triclinic LaBN₂ (P-1, triclinic) by DD-r2SCANH with spin-orbit coupling -> DD-r²SCANH Eg(min. direct) − Eg(fundamental) 0.18 eV
Mg2Si (Pnma) by DFT-r2SCAN -> smallest zone-centre mode Grüneisen parameter γi (ω > 50 cm⁻¹) 0.94, Grüneisen constant of the highest-wavenumber vibration at the Brillouin zone centre 1.52, frequency shift per unit pressure of the highest Gamma-point phonon 8.80 cm⁻¹ per GPa, maximum zone-center phonon frequency without the nonanalytic correction 348 cm-1, dω/dP of the highest Raman-active mode 8.80 cm⁻¹ per GPa, hydrostatic bulk modulus 60 GPa; vs lab value: Mg2Si (Fm-3m): highest zone-centre phonon = 266.9 cm⁻¹ (300 K, infrared-active TO mode)
Pb2CrO5 (C2/m) by DFT-r2SCAN -> ρ 6.97 g/cm³, formation energy ΔEcp relative to the most competing phases -29 meV/atom, cohesive energy (E_coh) 4.56 eV/atom; vs lab value: density = 7.01 g/cm³ (phoenicochroite)
AlSiCN (Pmn21) by DFT-r2SCAN -> largest squared coupling factor of the longitudinal thickness mode 1.7 %, d33,max 2.1 pC/N, highest longitudinal piezoelectric stress constant 0.86 C/m2, max. clamped-film piezoelectric constant e31,f 0.60 C/m2, maximum longitudinal piezoelectric voltage coefficient 22.5 mV m/N, largest ratio of the squared effective piezoelectric coefficient e31,f to the absolute permittivity 4.0 GPa
tetragonal Sc₄TiNi₅ (P4/mmm, tetragonal), (112) face, treated as non-magnetic by DFT-r2SCAN -> E_surf 1.6 J/m^2
tetragonal Fe₈Al (I4/mmm, tetragonal) by DFT-r2SCAN -> magnetization M 2.3 μB per atom
orthorhombic ThTaC₂ (Pnma, orthorhombic) by DFT-r2SCAN -> average volume per atom 15 Å³ per atom
hexagonal Ti₅Si₃C (P6₃/mcm, hexagonal) by DFT-r2SCAN -> absorption length at 30.4 nm (TDDFT) 11.3 nm, absorption length at 58.4 nm (TDDFT) 24.5 nm, TDDFT reflectance at 30.4 nm 1.13 %, TDDFT reflectance at 58.4 nm 12.2 %
Fe2Al13 (P-1) by DFT-r2SCAN -> ρ 3.44 g/cm³, formation energy ΔEcp relative to the most competing phases 80 meV/atom, cohesive energy (E_coh) 3.78 eV/atom, density of states at the Fermi level 0.37 per eV per atom
trigonal Sn₄SbSe₇ (P-3m1, trigonal) by r2SCAN+rVV10 -> shear modulus of elasticity 13 GPa, Young's modulus (Y) 34 GPa
orthorhombic YTeSe (Cmcm, orthorhombic) by r2SCAN+rVV10 -> ρ 5.34 g/cm³, formation energy ΔEcp relative to the most competing phases 75 meV/atom, cohesive energy (E_coh) 4.81 eV/atom, density of states at the Fermi level 0.08 per eV per atom
monoclinic Al₅As₃Se₃ (Cm, monoclinic) by DFT-r2SCAN -> magnetization M 0.0 μB per atom
rhombohedral Nb₂Zn₃Al (R-3m, rhombohedral) by DFT-r2SCAN -> r2SCAN electron-phonon resistivity at 300 K in the lowest-resistivity direction, including any SOC correction 32.03 micro-ohm cm
orthorhombic Mg₃CdS₄ (Pmn2₁, orthorhombic), temperature: 900, bands: hse06, carriers: holes, doping: 19 by AMSET without the carriers' screening of phonons (r2SCAN's bands fitted to HSE06's, with spin-orbit coupling) -> AMSET-predicted Seebeck coefficient α at nh = 10¹⁹ cm⁻³ and T = 900 K 578 μV/K, AMSET power factor S²σ at optimal hole doping at 900 K 4.0 μW/(cm K²), AMSET best-axis power factor S²σ at optimal hole doping at 900 K 4.6 μW/(cm K²), AMSET p-type PF_best/PF_worst at 900 K and the optimal doping for the best axis 1.4, ZT_max (p-type, T = 900 K, κph assumed) 0.32
Lu2AsTe (R-3m) by DFT-r2SCAN -> ρ 9.15 g/cm³, formation energy ΔEcp relative to the most competing phases 26 meV/atom, cohesive energy (E_coh) 5.01 eV/atom, density of states at the Fermi level 0.35 per eV per atom
AgHg2AlS4 (I-4) by DD-r2SCANH with spin-orbit coupling -> computed band gap 1.7 eV
KCuO2 (Cmcm) by r2SCAN+U -> shear modulus of elasticity 19 GPa, Young's modulus (Y) 49 GPa
monoclinic Na₂ZnO₂ (P2₁/c, monoclinic) by HSE06, on the structure from r2SCAN, of the electrons alone, at long wavelengths -> birefringence Δn calculated with HSE06 0.031, n (HSE06) 1.736
orthorhombic SrPb₂O₃ (Pnma, orthorhombic), (010) face by r2SCAN+rVV10 -> E_surf 0.2 J/m^2
orthorhombic Zn₅Te₄S (Imm2, orthorhombic) by r2SCAN+rVV10 -> BTE-calculated LTC along the a axis at 300 K using r2SCAN 10.12 W/(m·K), κph(300 K) parallel to b from the Peierls–Boltzmann equation at the r²SCAN level 7.91 W/(m·K), phonon thermal conductivity along the c axis at 300 K from r2SCAN Boltzmann transport calculations 9.05 W/(m·K), phonon mean-free-path at a normalised accumulated thermal conductivity of 0.5 at 300 K (Peierls–Boltzmann equation, r²SCAN) 190.4 nm, average lattice thermal conductivity κL at 300 K without isotope scattering (Boltzmann transport equation, r2SCAN) 9.30 W/(m·K), four-phonon contribution to the total scattering rate of heat-carrying phonons at 300 K (BTE, r2SCAN) 15.4 %
GeSbTe3 (P-31m), no spin by r2SCAN+D4 -> average volume per atom 33 Å³ per atom
orthorhombic YZr₂Bi (Cmcm, orthorhombic) by DFT-r2SCAN -> shear modulus of elasticity 40 GPa, Young's modulus (Y) 102 GPa
triclinic Bi₄Ta₂O₁₁ (P-1, triclinic) by r2SCAN+rVV10 -> max. AOFM for longitudinal acoustic waves 17.51 10⁻¹⁵ s³/kg, largest Brillouin scattering figure of merit n⁷p²/ρv 811.8 10⁻⁹ m² s/kg, mean refractive index change per unit pressure 8.01 10⁻³ per GPa, maximum stress-optic coefficient 12.3 per TPa
cubic Hg₃BeTe₄ (P-43m, cubic) by Boltzmann equation in r2SCAN -> r2SCAN BTE coherent share of κ_lat at 300 K 11.02 %, ratio of κL in the most conductive direction to that in the least conductive at 300 K (Boltzmann transport, r²SCAN) 1.00, lowest directional κL at 300 K (r2SCAN, phonon BTE) 0.95 W/(m·K), average relative linewidth ⟨Γ/ω⟩ at 300 K from the r2SCAN phonon Boltzmann equation 6.00 %, r2SCAN direction-averaged lattice thermal conductivity κL at 300 K 0.954 W/(m·K)
antiperovskite Sc₃InC (Pm-3m, cubic) by DFT-r2SCAN -> absolute ratio of negative- to positive-Grüneisen mode contributions to thermal expansion at 300 K, calculated with r²SCAN 0.00 %, r2SCAN full-QHA average linear CTE at 300 K 8.3 10⁻⁶/K
monoclinic Sr₂FeTaO₆ (P2₁/c, monoclinic) by DFT-HSE06 -> computed direct band gap 3.68 eV; vs lab value: Sr2FeTaO6 (alloy, Pnma): band gap = 2.08 eV (nanostructure, diffuse reflectance)
Y4Ir3Ge (Pmm2) by DFT-r2SCAN -> enthalpy of formation -0.9 eV/atom
orthorhombic DyGa (Cmcm, orthorhombic) by DFT-r2SCAN (remark: 4f moments left out) -> magnetization M 0.1 μB per atom
hexagonal niobium ditelluride (P6₃mc, hexagonal) by vdW-DF3-opt2 -> average volume per atom 26 Å³ per atom; vs lab value: NbTe2 (C2/m): volume = 26.20 Å³/atom (diffraction)
rhombohedral Hg₄ZnSe₅ (R3m, rhombohedral) by DFT-HSE06 -> computed direct band gap 0.10 eV
orthorhombic Sc₃TaN₄ (Cmmm, orthorhombic) by DFT-r2SCAN -> shear modulus of elasticity 187 GPa, Young's modulus (Y) 449 GPa
tetragonal HgBeSe₂ (I-42d, tetragonal), temperature: 300, bands: hse06, carriers: electrons, doping: 19 by AMSET without the carriers' screening of phonons (r2SCAN's bands fitted to HSE06's, with spin-orbit coupling) -> AMSET electron drift mobility at T = 300 K 157 cm²/Vs, electron drift mobility along the second-best axis at T = 300 K from AMSET 165 cm²/Vs, POP share of the total electron scattering rate at 300 K (pure crystal) 99 %, intrinsic electron–polar-phonon scattering rate at 300 K 66.6 per ps, AMSET carrier mobility at an n-type doping level of 10¹⁹ cm⁻³ and T = 300 K 120 cm²/Vs, electrical conductivity at an electron concentration of 10¹⁹ cm⁻³ and 300 K (AMSET) 193 S/cm